optB88-vdW predicts that ordered Cs1.5Rb0.5Se (space group P-4m2) has a V/N of 48 Å³ per atom.
DFT-LDA predicts that CoPtNi3Al3 (space group P4mm) has a V/N of 12 Å³ per atom.
r²SCAN predicts that Cs3Tl2GaO6 (space group C2/m) has a V/N of 17 Å³ per atom.
As measured, Gd2O3 (Ia-3) has a volume of 15.70 Å³/atom (diffraction). SevenNet-l3i5 (machine-learned potential) predicts that hexagonal Gd2O3 (space group P-3m1) has a V/N of 15 Å³ per atom.
HSE predicts that Cs4Ca2Cl4IBr3 (space group Amm2) has a V/N of 40 Å³ per atom.
r²SCAN+rVV10 predicts that NiTlTe (space group C2/m) has a V/N of 24 Å³ per atom.
rev-vdW-DF2 gives NbS3-I a V/N of 19 Å³ per atom.
BEEF-vdW predicts that ZrWV2C4 (space group C2/m) has a V/N of 10 Å³ per atom.